Computed values

[PBE] Ag3Cu3Sn2 (Pmm2), +0.75% biaxial strain in the (100) plane: N(E) within ~0.2 eV of EF = 0.292 states/eV per atom, average of the two in-plane principal stresses (tension taken as positive) = 0.533 GPa
[PBE] Li3BIn (Pm-3m): B0 = 28 GPa
[PET-MAD-S 1.6 (machine-learned potential)] NbCrN (P4/nmm), -0.5% biaxial strain in the (001) plane: lowest optical-branch frequency at the BZ center (negative for an imaginary mode) = 140.0 cm-1
[LDA] In3Ga2P3As2 (Imm2), -1.5% biaxial strain in the (010) plane: electron band mass = 0.04 mₑ
[r2SCAN+rVV10] B2NP (P-6m2), at 4.5 GPa: mean atomic volume = 12 A^3/atom
[r2SCAN] B2 nickel monoaluminide (Pm-3m): C44 = 135.4 GPa, melting point = 2048 K, Poisson's ratio from the Hill-averaged bulk and shear moduli = 0.302, vL (polycrystal) = 6.992 km/s, S-wave velocity of the polycrystalline material = 3.724 km/s, ΘD (elastic) = 545.3 K [observed: C44 = 112.1 GPa (single crystal), melting point = 1955 K (differential thermal analysis), Poisson's ratio = 0.318 (ultrasonic pulse-echo)]
[PBE] FeCoPdNi (Pmmm), +1.5% uniaxial strain along [010]: calculated band gap = 0.0 eV
[GFN1-xTB (tight binding)] TiO (P63/mmc): mean atomic volume = 10 A^3/atom [observed: TiO (Fm-3m): volume = 9.89 Å³/atom (diffraction)]
[AM05] Ag2Ni3 (R-3m) (remark: doubtful: it includes the strain energy of another functional's geometry): formation energy = 0.2 eV/atom
[LDA] TaTiN2 (P4/mmm): mean atomic volume = 10 A^3/atom
[r2SCAN] WMoS2Te2, nanosheet, +1% biaxial strain in its plane: electron band mass = 0.43 mₑ
[r2SCAN+rVV10] AuBiNH (R3m): calculated band gap = 0.0 eV